Computed values

r2SCANh run on tellurium trioxide in R-3c finished: calculated band gap = 2.90 eV [experiment: band gap = 3.25 eV (VF3-type rhombohedral (phase I, beta-TeO3), powder)]